Task: estimate the HISS result for rock-salt YN (Fm-3m) (+1.5% biaxial strain in the (001) plane).
Answer: V/N 14.8 Å^3/atom
Measurements on unstrained YN (Fm-3m) find a volume of 14.50 Å³/atom (diffraction).

Task: estimate the PBEsol+DMFT result for L12 Ni₃Co (Pm3̄m, #221) (+2.4% biaxial strain in the (001) plane, other dimensions held).
Answer: largest lasting magnetic moment of any d shell in the paramagnetic regime 1.530 μB and largest instantaneous d-shell magnetic moment 1.843 μB

Task: estimate the DFT (PBEsol) result for MgIn2SiO6 (R3).
Answer: compression modulus 158 GPa

Task: estimate the HSE06 hybrid DFT result for RhNi2Al3 (P4/mmm).
Answer: calculated VBM–CBM gap 0.00 eV

Task: estimate the PET-OMat-S (machine-learned potential) result for Ag₄InSn₃Sb₄ (Pm, #6) (remark: without LO-TO splitting).
Answer: ω_max(Γ) 146 cm^-1

Task: estimate the DFT (PBEsol) result for Sr4CdO5 (I4/mmm) (remark: without LO-TO splitting).
Answer: ω_max(Γ) 516 cm^-1

Q: What does DFT (PBEsol) give for InGaS3 (P63/mmc)?
A: The compression modulus is 80 GPa.

Task: estimate the DFT (PBEsol) result for YInF₆ (Fm3̄m, #225).
Answer: heat of formation -3.30 eV per atom

Task: estimate the PET-OMat-S (machine-learned potential) result for MgInAlTe₄ (I4̄, #82).
Answer: single-crystal elastic constant C44 17.99 GPa, ν (Hill average) 0.254, longitudinal sound velocity v_l (polycrystalline) 2.964 km/s, v_t (polycrystal) 1.702 km/s and elastic-constant Debye temperature T_D 172.1 K

Task: estimate the HISS result for AcLuSe3 (Cmcm).
Answer: v_t (polycrystal) 2.129 km/s and elastic-constant Debye temperature T_D 232.8 K

Task: estimate the HISS result for LiZn₂GaAl (I4̄m2, #119).
Answer: V/N 17.7 Å^3/atom

Task: estimate the optB88-vdW result for ordered NaMgSb₀.₅P₀.₅ (P4/nmm, #129) (2 + 2 superlattice).
Answer: calculated VBM–CBM gap 1.04 eV

Q: What does HSE06 hybrid DFT give for TiW2Ga (P4/mmm) (remark: doubtful: it includes the strain energy of another functional's geometry)?
A: The heat of formation is -0.03 eV per atom.

Task: estimate the PET-MAD-S 1.6 (machine-learned potential) result for BeZn3Se3Te (P3m1).
Answer: mean κ_lat (T = 300 K) 10.54 W m⁻¹ K⁻¹, lattice thermal conductivity perpendicular to the c axis at room temperature 11.42 W m⁻¹ K⁻¹, phonon thermal conductivity along the c-axis at room temperature 8.788 W m⁻¹ K⁻¹ and directionally averaged lattice thermal conductivity at room temperature without isotope scattering 10.95 W m⁻¹ K⁻¹

Task: estimate the r2SCAN+D3(BJ)-ATM result for BeCdSeTe (Pmm2, #25).
Answer: V/N 25.1 Å^3/atom

Q: What does r2SCAN meta-GGA give for AgCaScF₆ (P3, #143) (remark: without LO-TO splitting)?
A: The ω_max(Γ) is 435 cm^-1.

Q: What does r2SCAN+rVV10 give for ordered Hg₀.₂Zn₀.₈Te (P3m1, #156)?
A: The V/N is 29.4 Å^3/atom.

Task: estimate the DFT-LDA result for TaAuCu (P-6m2).
Answer: electronic DOS in a window of about ±0.2 eV centered on the Fermi energy 0.312 states/eV per atom and average Fermi velocity 6.156 10⁵ m/s

Task: estimate the DFT (PBEsol) result for Bi₂GeO₅ (Cmc2₁, #36).
Answer: lowest zone-center optical phonon frequency (negative if imaginary) 60.96 cm^-1, average high-frequency dielectric constant 5.433 and direction-averaged n(0) 2.331

Q: What does r2SCAN meta-GGA give for Na6OTe2 (Fm-3m)?
A: The heat of formation is -1.15 eV per atom.

Task: estimate the DFT (PBEsol) result for Ca₃SeC₃ (Cmmm, #65) (+1% uniaxial strain along [010]).
Answer: lowest zone-center optical phonon frequency (negative if imaginary) 48.08 cm^-1

Task: estimate the r2SCAN+rVV10 result for LaHgBiO (P4/nmm, #129).
Answer: electronic DOS in a window of about ±0.2 eV centered on the Fermi energy 0.138 states/eV per atom

Q: What does HSE06+D3(BJ) give for ordered InAlTe₂.₅S₀.₅ (Cm, #8)?
A: The calculated VBM–CBM gap is 0.55 eV.

Q: What does MS0 give for Ca2Zn2SiGe (P-6m2)?
A: The heat of formation is -0.45 eV per atom.